First-principles data

HSE gives MgNb2O6 (P3) a theoretical min. direct gap of 4.65 eV and a theoretical band gap with SOC of 4.55 eV. Experiment gives MgNb2O6 (Pbcn) an optical gap of 4.2 eV (single crystal, 15 K, optical absorption edge).
HSE predicts that CdMgNd₂Fr₂Po₆ (No. 38) (remark: 4f levels left out) has a theoretical min. direct gap of 1.78 eV and a theoretical band gap with SOC of 1.09 eV.
r²SCAN+U gives NiCu₂TeO₅ (No. 12) a theoretical min. direct gap of 0.65 eV.
r²SCAN+U predicts that RbTlFeCrVO₉P (No. 62) has a theoretical min. direct gap of 1.84 eV.
r²SCAN predicts that Li2Ti2Tc2O9 (P-3c1) has a theoretical min. direct gap of 1.95 eV.
r²SCAN predicts that the copper niobium oxide CuNbO₄ (No. 12) has a theoretical min. direct gap of 1.02 eV.
HSE gives K₂SiC₂₃NPF₁₂ (No. 1) a theoretical min. direct gap of 0.34 eV.
r²SCAN gives the hafnium tungsten nitride Hf₃WN₆ (No. 206) a theoretical min. direct gap of 1.35 eV.
HSE gives the sodium calcium ruthenium oxide NaCa₃RuO₆ (No. 167) a theoretical min. direct gap of 2.86 eV.
r²SCAN predicts that the zirconium oxide Zr₅O₃ (No. 189) has a theoretical min. direct gap of 0.09 eV.
HSE predicts that K₂NiC₂₅NPF₁₀ (No. 1) has a theoretical min. direct gap of 0.31 eV.
HSE gives Na2Cd12Se2S13 (P1) a theoretical min. direct gap of 1.31 eV and a theoretical band gap with SOC of 1.31 eV.
r²SCAN predicts that La3CuO5 (P21/m) has a theoretical min. direct gap of 2.92 eV.
r²SCAN gives the barium yttrium phosphide Ba₃Y₂P₄ (No. 155) a theoretical min. direct gap of 0.17 eV.
r²SCAN+rVV10 gives Y2ZrGeTe6 (Fdd2) a theoretical min. direct gap of 0.88 eV.
HSE gives PbMgCd₄O₈H₆F₄ (No. 6) a theoretical min. direct gap of 2.83 eV and a theoretical band gap with SOC of 2.74 eV.
HSE predicts that the lithium calcium osmium oxide LiCa₃OsO₆ (No. 167) has a theoretical min. direct gap of 2.73 eV, a theoretical density of 5.16 g/cc and an E_compound − E_competing phases of -31 meV atom⁻¹.
r²SCAN predicts that the strontium yttrium aluminum oxide Sr₂YAlO₅ (No. 62) has a theoretical min. direct gap of 3.64 eV.
HSE predicts that germanium(IV) nitride (Ge₃N₄) (No. 11) has a theoretical min. direct gap of 2.42 eV and a theoretical band gap with SOC of 1.98 eV.
HSE predicts that ordered In₀.₂₅Ga₀.₇₅As (No. 215) has a theoretical min. direct gap of 1.00 eV and a theoretical band gap with SOC of 0.88 eV. In the lab, In0.25Ga0.75As (alloy, F-43m) shows a band gap of 1.18 eV (film, strained on GaAs, optical measurement).
r²SCAN+rVV10 gives the hafnium tin oxide Hf₂SnO₆ (No. 60) a theoretical min. direct gap of 4.60 eV.
HSE gives Fe₂Zn₃GeS₈ (No. 39) a theoretical min. direct gap of 1.90 eV.
HSE gives wurtzite BeO (P63mc) a theoretical min. direct gap of 9.57 eV. In the lab, it shows a band gap of 10.6 eV.
r²SCAN+U+rVV10 gives the sodium nickel oxide NaNi₃O₆ (No. 63) a theoretical min. direct gap of 0.98 eV.